NiAs-type AlAs, uniaxial [0001] strain of +1% by WC => average DOS within approximately ±0.2 eV of the Fermi level 0.209 states/eV per atom, mean magnitude of the group velocity on the Fermi surface 6.597 10⁵ m/s
Mg3La (Pm-3m) by r2SCAN meta-GGA (remark: without LO-TO splitting) => maximum zone-center phonon frequency (no LO-TO splitting) 199 cm-1
trigonal BaSi2 (P-3m1, trigonal), at 0.5 GPa by PET-OMAD-S (machine-learned potential) => volume 24.3 Å³ per atom [experiment: BaSi2 (P-3m1) at ambient pressure: volume 25.20 Å³/atom (diffraction)]
Ge1 Pb3 Ti4 Y4 (I4mm, tetragonal) by PET-OMat-S (machine-learned potential) => arithmetic mean of the Voigt and Reuss shear moduli 36.11 GPa, modulus of elasticity (Hill average) 92.56 GPa, single-crystal elastic constant C11 146.1 GPa, single-crystal elastic constant C12 22.19 GPa, single-crystal elastic constant C13 41.70 GPa, single-crystal elastic constant C33 132.5 GPa
AlIn2Ga2As5 (Cm) by PET-OMAD-S (machine-learned potential) => volume 24.8 Å³ per atom
Ba1 Cu1 Fe1 O5 Y1 (P4mm, tetragonal), uniaxial [001] strain of -1% by DFT (PBEsol) (remark: not the ground state; without LO-TO splitting) => maximum zone-center phonon frequency (no LO-TO splitting) 587 cm-1 [experiment: unstrained Ba1 Cu1 Fe1 O5 Y1 (alloy, P4/mmm): highest zone-centre phonon 675 cm⁻¹ (300 K, Raman)]
In1 Lu1 O2 Y1 (I4mm, tetragonal) by HSE06 hybrid DFT => average DOS within approximately ±0.2 eV of the Fermi level 0.259 states/eV per atom
Au1 S1 Te1 Y1 (R-3m, rhombohedral) by DFT-LDA => formation energy -1.12 eV/atom
As2 Ca2 Sr1 (P-3m1, trigonal), (0001) plane strained biaxially by -2.4% by r²SCAN+D3(BJ)-ATM => computed E_gap 2.03 eV
β-TaNO (P2_1/c, monoclinic), (001) plane strained biaxially by +1% by vdW-DF2 => volume 11.6 Å³ per atom [experiment: unstrained TaNO (P21/c): volume 10.76 Å³/atom (diffraction)]
Mg5 Ni1 O6 (C2/m, monoclinic) by r2SCAN meta-GGA (remark: without LO-TO splitting) => maximum zone-center phonon frequency (no LO-TO splitting) 577 cm-1
Br2 Cs3 I1 (P-3m1, trigonal) by r2SCAN meta-GGA => volume 52.2 Å³ per atom
Hf1 S8 Ti2 Zr1 (P3m1, trigonal) by r²SCAN+D3(BJ) => me* 0.93 m₀
As1 Ba2 Bi1 Li2 (P-6m2, hexagonal) by r2SCAN meta-GGA (remark: doubtful) => me* 0.39 m₀
ZrGeO4 (I41/amd) by DSH => computed E_gap 7.66 eV
Fe1 Ir2 Ni1 (I-4m2, tetragonal) by r2SCAN meta-GGA => mass per unit volume 16.08 g/cm³, average nearest-neighbor distance 2.616 Å, a 3.700 Å, cell length c 7.529 Å, average distance from the Fe site to its 12 nearest neighbors 2.632 Å
wolframite-type ScNbO4 (P2/c, monoclinic), (001) plane strained biaxially by +2% by HSE06 hybrid DFT => computed E_gap 5.10 eV [experiment: unstrained ScNbO4 (monoclinic wolframite-type, P2/c): band gap 4.8 eV (powder, UV-vis diffuse reflectance)]
Ag1 Cu2 W1 (P4/mmm, tetragonal), in the WPd2Ag lattice by AM05 => computed E_gap 0.00 eV
Ag3 Se4 V1 (P-43m, cubic) by DFT (PBEsol) => minimum optical phonon frequency ω_min at the Γ point (imaginary modes negative) 38.85 cm-1, refractive index difference ne − no 0.000
Ru2GaAl (P4/mmm), on the lattice of Co2GaAl by revTPSS => average DOS within approximately ±0.2 eV of the Fermi level 0.641 states/eV per atom, mean magnitude of the group velocity on the Fermi surface 5.395 10⁵ m/s
Ag1 Ga1 Ge1 S3 Se1 (P1, triclinic) by HSE06 hybrid DFT => computed E_gap 2.80 eV
YCo4Ga (F-43m), -1% uniaxial strain along [001] by r2SCAN meta-GGA => magnetization M 1.09 μB/atom [experiment: unstrained YCo4Ga (alloy, P6/mmm): saturation moment per atom 0.7167 μB (4 K, magnetisation to 9 T)]
MgZn7S6Se2 (P3m1) by r2SCAN meta-GGA => volume 20.7 Å³ per atom
Sc2TiN3 (Immm), on the lattice of Sc2ZrN3 by DFT (PBEsol) => minimum optical phonon frequency ω_min at the Γ point (imaginary modes negative) 148.9 cm-1
Cs3 H4 K1 O4 (P1, triclinic) by DFT (PBEsol) => me* 0.37 m₀
S1 Ti2 (P6_3/mmc, hexagonal) by DFT (PBEsol) (remark: without LO-TO splitting) => maximum zone-center phonon frequency (no LO-TO splitting) 371 cm-1
La2 Ni1 Zn1 (R3m, rhombohedral) by HSE06 hybrid DFT (remark: doubtful: it relaxed to a cell whose proportions differ from the given one's by over 8%) => volume 27.9 Å³ per atom
In1 Lu1 N1 Sc2 (P4/mmm, tetragonal) by DFT (PBEsol) => volume 18.1 Å³ per atom
Cu2SnCl6 (R3) by HSE06+D3(BJ) => computed E_gap 2.41 eV
CaZn2Al2 (I4/mmm) by DFT (PBEsol) => bulk resistivity × MFP, c direction 12.07 10⁻¹⁶ Ω m²
Ge1 Pb1 Pt10 (P-1, triclinic) by GAM (remark: doubtful: it includes the strain energy of another functional's geometry) => formation energy -0.09 eV/atom
CsLiPdH2 (I4mm) by r2SCAN meta-GGA (remark: doubtful) => ε∞ (isotropic average) 8.791, long-wavelength refractive index n∞ averaged over polarisation directions 2.965